{"compound": "w-aluminum nitride(112̄0)", "system": "4.7 Å thick film", "method": "PBEsol", "E_vac − E_VBM [eV]": 5.4, "measured": "AlN (P63mc): ionisation energy = 9.5 eV (air-exposed epitaxial film, unchanged after sputter and anneal, synchrotron ARUPS)"}
{"compound": "monoclinic BaSnS₂(010)", "space_group": "No. 14", "system": "12.5 Å thick film", "method": "PBE", "E_vac − E_VBM [eV]": 3.9}
{"compound": "low cristobalite (silica)", "system": "(001) surface, 5.3 Å thick film", "method": "HSE06", "E_vac − E_VBM [eV]": 9.1, "measured": "SiO2 (amorphous): ionisation energy = 9.4 eV"}
{"compound": "titanium dioxide(B)", "system": "(001) surface, 19.0 Å thick film", "method": "PBE", "E_vac − E_VBM [eV]": 6.9, "measured": "TiO2 (P42/mnm): ionisation energy = 7.57 eV (single crystal, (001) face, UPS work function plus XPS valence-band edge)"}
{"compound": "perovskite calcium manganite(100)", "space_group": "No. 62", "system": "10.6 Å thick film", "method": "PBEsol", "remark": "not the ground state", "E_vac − E_VBM [eV]": 5.5}
{"compound": "Pt₂TeS₃", "system": "2D sheet", "method": "rSCAN", "E_vac − E_VBM [eV]": 6.0}
{"compound": "monoclinic indium disilicate (In₂Si₂O₇)", "space_group": "No. 12", "system": "(110) surface, 5.1 Å thick film", "method": "LDA", "E_vac − E_VBM [eV]": 7.6}
{"compound": "orthorhombic antimony selenide (Sb₂Se₃)", "space_group": "No. 62", "system": "2D sheet, 2L", "method": "PBEsol+D3", "E_vac − E_VBM [eV]": 4.9, "measured": "Sb2Se3 (orthorhombic, Pbnm setting, Pnma): ionisation energy = 5.13 eV ((100) face, XPS valence band edge and secondary electron cut-off)"}